[DFT (PBEsol)] Sr4Cl7F (P-43m): density = 3.255 g/cm^3, mean NN distance = 2.910 angstrom, lattice parameter a = 6.805 angstrom, mean interatomic distance between fluorine and its 4 nearest neighbouring atoms = 2.833 angstrom, mean interatomic distance between chlorine and its 4 nearest neighbouring atoms = 2.965 angstrom
[PET-OMAD-S (machine-learned potential)] gamma-VH2: bulk modulus B0 = 167 GPa
[DFT (PBEsol)] ZrSnS4 (I-4) (remark: doubtful): hole conductivity effective mass (directional harmonic mean) = 1.037 m_e
[DFT-LDA] Al2BP3 (I-4m2), +0.5% uniaxial strain along [100]: hole conductivity effective mass (directional harmonic mean) = 0.335 m_e
[GW (G0W0@PBE)] MgZnO2 (P4/mmm), +2.4% biaxial strain in the (110) plane, other dimensions held: calculated direct band gap = 4.019 eV [expt.: MgZnO2 (alloy, P63mc): band gap 4.5 eV (film)]
[rev-vdW-DF2] BN (Fmm2), -3% isotropic strain within the (010) plane: total energy per atom referenced to zero strain = 58.26 meV/atom, average in-plane stress (tensile positive) = -37.13 GPa
[DFT (r2SCAN)] Ag2InAu (P4/mmm): bulk resistivity × MFP, basal plane = 8.953 10⁻¹⁶ Ω m², c-axis resistivity–mean free path product = 10.61 10⁻¹⁶ Ω m²
[DFT (r2SCAN)] tetragonal TlInSe2 (I4/mcm): mean atomic volume = 28.9 A^3/atom [expt.: volume 27.77 Å³/atom (diffraction)]
[DFT (r2SCAN)] rock-salt TiN (Fm-3m), at 4.5 GPa: resistivity ρ at 300 K = 15.6 μΩ·cm [expt.: TiN (face-centred cubic, Fm-3m) at ambient pressure: resistivity 21.7 μΩ cm]
[PBE+D3] rock-salt LaS (Fm-3m), at 1 GPa: mean atomic volume = 24.4 A^3/atom [expt.: LaS (Fm-3m) at ambient pressure: volume 24.24 Å³/atom (diffraction)]
[DFT (PBEsol)] rock-salt NaCl (Fm-3m): calculated band gap = 5.03 eV [expt.: band gap 8.81 eV]
[DFT (PBEsol)] Sn2GeSi (P-4m2): bulk modulus B0 = 56 GPa
[GLLB-SC] HgBe2S3 (P3m1): electron band mass = 0.30 m_e
[DFT (PBE)] NbTiN2 (R3m): calculated band gap = 0.00 eV
[DFT (r2SCAN)] RbN2 (I4/mmm), on the lattice of RbO2: DOS near EF (about ±0.2 eV) = 0.569 states/eV per atom, mean Fermi speed = 3.779 10⁵ m/s, direction-averaged Drude plasma frequency = 3.778 eV, ωp (basal plane) = 3.298 eV, free-carrier plasma energy in the c direction = 4.590 eV, direction-averaged resistivity scaling figure of merit (ρ0λ) = 15.42 10⁻¹⁶ Ω m²
[PBE+D3(BJ)] MgO (Fm-3m), at 3 GPa: mean atomic volume = 9.1 A^3/atom [expt.: MgO (Fm-3m) at ambient pressure: volume 9.34 Å³/atom (diffraction)]